Calculated properties

compound, space group, system, experiment, theory, remark, result
tetragonal Cs₂AuH₂I, "P4/mmm, tetragonal", -, -, hybrid DFT (HSE06), -, computed E_gap 3.13 eV
trigonal Zn₃HfTi₂N₆, "P31m, trigonal", -, -, r2SCANh, -, atomic volume 11.1 Å³/atom
gamma-indium monoselenide, -, -, -, "r2SCAN+rVV10 with independent particles and HSE06's gap, where absorption reaches 1 per μm", -, photon energy at which the absorption coefficient reaches 1 μm⁻¹ 1.25 eV
AgMg2InS4, Cmmm, Mg on In's site, -, "the study of a defect (r2SCAN+rVV10, against HSE06's band edges)", -, E_f(defect) at EF = (EV + EC)/2 for the most favorable chemical potentials 0.36 eV
monoclinic SrPbMnUO₆, "Pc, monoclinic", -, -, r2SCAN+U, -, ΔHf -2.75 eV atom⁻¹
Nb2MoB6, R-3m, -, -, DFT (r2SCAN), -, net spin moment 0.00 μ_B/atom
rhombohedral Be₄BN₂, "R3̄m, rhombohedral", -, -, DFT (r2SCAN), -, crystallographic density Dx 2.53 g/cm3; E_coh per atom 5.08 eV atom⁻¹
GaAsSe4, I-4, "temperature: 900, bands: hse06, carriers: electrons, doping: 19", -, perturbation theory (r2SCAN), -, ion-clamped dielectric constant passed to AMSET 7.7
trigonal Ta₉IrSb₂, "P3̄, trigonal", -, -, DFT (PBEsol), -, line resistivity at 8 nm linewidth and 300 K (square cross-section) 305.9 μΩ-cm
monoclinic KMg₂BiSe(1 2 0) slab, "P2₁/c, monoclinic", -, -, r2SCAN+rVV10, -, specific surface energy 0.51 J/m^2
CdGa2GeAs4, Pmn21, -, -, r2SCAN+rVV10, -, modulus of elasticity in shear 38 GPa; Young's modulus E 97 GPa
half-Heusler lithium zinc phosphide, -, temperature: 300, -, DFT (r2SCAN), -, r2SCAN BTE lattice thermal conductivity along c at 300 K 9.09 W/(m K); increase in κL from natural abundance to isotopically pure at 300 K in r2SCAN 2.3 %
trigonal Ba₈Bi₃C₆H₆Te₃I₄F₁₅, "P3, trigonal", -, -, HSE06 with spin-orbit coupling, -, Eg^dir − Eg (HSE06+SOC) 0.02 eV
orthorhombic AgTaTeO₆, "Imma, orthorhombic", -, -, DFT (r2SCAN), -, ΔHf -1.67 eV atom⁻¹
trigonal Li₂Zr₄N₅, "P3̄m1, trigonal", -, -, "phonons alone in r2SCAN, at 300 K", -, electron mean free path λ at 300 K (r2SCAN) 2.6 nm
tetragonal MgTi₂Ta₂O₁₀, "P4₂/mnm, tetragonal", -, -, "MPB, on r2SCAN with the gap of HSE06", -, min. pitch of two adjacent waveguides operating at 450 nm 584 nm
orthorhombic Mn₅Fe₂, "Cmmm, orthorhombic", -, -, DFT (r2SCAN), -, modulus of elasticity in shear 82 GPa; Young's modulus E 190 GPa
Sc2AsTe, P63/mmc, -, -, DFT (PBEsol), -, atomic volume 22.0 Å³/atom
Rb3Ag2GaS4, P21/c, temperature: 300, -, "Boltzmann equation in PET-MAD, on a structure that the potential relaxed and DFT didn't", -, "mean lattice thermal conductivity κL at 300 K (BTE, machine learning potential) 0.40 W/(m K); phonon thermal conductivity in the direction of highest conductivity at 300 K from Boltzmann transport calculations with an ML potential 0.47 W/(m K); smallest principal value of the MLIP-based BTE lattice thermal conductivity tensor at 300 K 0.34 W/(m K); highest-to-lowest directional ratio of lattice thermal conductivity κl at 300 K obtained by solving the BTE with a machine learning potential (MLP) 1.39; orientation-averaged phonon thermal conductivity at 300 K excluding phonon-isotope scattering (BTE with MLIP force constants) 0.40 W/(m K); mean ratio of phonon linewidth to phonon frequency at 300 K from the Boltzmann equation with MLIP force constants 4.27 %"
Rh2WO6, P-31m, -, -, r2SCAN+U, -, atomic volume 10.4 Å³/atom
rhombohedral germanium arsenide (GeAs), "R3m, rhombohedral", -, "GeAs (monoclinic layered, C2/m): band gap = 0.8 eV (single crystal, 77 K, scanning tunnelling spectroscopy)", hybrid DFT (HSE06), -, computed min. direct gap 0.91 eV
Lu2NiP2, P63/mmc, -, -, DFT (r2SCAN), -, net spin moment 0.00 μ_B/atom
LaInW2O8, I-4, -, -, "an independent-particle absorption spectrum (r2SCAN, shifted to HSE06's gap)", -, computed offset of the absorption edge above Eg 0.20 eV; optical birefringence at 589 nm 0.109; optical constant n at 589 nm 2.32
hexagonal Mg₃BiN, "P6₃/mmc, hexagonal", -, -, hybrid DFT (HSE06), -, computed min. direct gap 1.23 eV
Zr2Nb3In, P4/mmm, -, -, linear response in r2SCAN, -, r2SCAN electron-phonon coupling strength 1.20
trigonal Ta₅Se₈, "P3̄m1, trigonal", -, -, "r2SCAN, for the best-conducting or the mean polarisation", above a zero of ε1 at 2.49 eV that is too damped to count, lowest plasmon energy for the most conductive or the average polarisation 21.80 eV
trigonal NaSc₂O₃, "P3̄m1, trigonal", -, -, DFT (r2SCAN), -, net spin moment 0.00 μ_B/atom
orthorhombic Zn₃CrN₄, "Pmn2₁, orthorhombic", -, -, hybrid DFT (HSE06), -, computed min. direct gap 2.56 eV
trigonal Hg₂In₄Pb₃(011̄2) slab, "P3̄m1, trigonal", -, -, DFT (r2SCAN), -, electron work function 3.90 eV
Pm5Ni2, C2/c, -, -, DFT (r2SCAN), 4f moments left out, net spin moment 0.00 μ_B/atom
orthorhombic Pd₂CuZn₂Ga, "Pmc2₁, orthorhombic", -, -, DFT (r2SCAN), -, ΔHf -0.42 eV atom⁻¹
Li3BaYMg2Sb4, P3m1, temperature: 300, -, DFT (r2SCAN), -, "κL along the highest-κ direction at 300 K (r2SCAN, BTE) 3.14 W/(m K); κL (avg., isotopically pure, 300 K, r2SCAN-BTE) 2.79 W/(m K); four-phonon scattering fraction for heat-carrying modes at 300 K from the Boltzmann transport equation with r2SCAN 8.9 %; thermal-conductivity-weighted median phonon mean free path at 300 K from r2SCAN BTE calculations 30.0 nm; a-axis lattice thermal conductivity at 300 K (r2SCAN, phonon BTE) 3.14 W/(m K); phonon thermal conductivity along b at 300 K from r²SCAN Boltzmann transport calculations 3.14 W/(m K)"